Benchmark for CsNdZnTe3 (Cmcm)

Density
- experiment: 5.45 g/cm³ (orthorhombic, 153 K, calculated from X-ray cell)
- calculated, GGA-PBE: 5.1 g/cm³
- calculated, r²SCAN: 5.2 g/cm³
- calculated, HSE: 5.16 g/cm³
- calculated, r2SCAN+rVV10: 5.42 g/cm³

Volume
- experiment: 36.83 Å³/atom (153 K, diffraction)
- calculated, GGA-PBE: 39.36 Å³/atom
- calculated, r2SCAN+rVV10: 37.07 Å³/atom
- calculated, r²SCAN: 38.57 Å³/atom
- calculated, HSE: 38.91 Å³/atom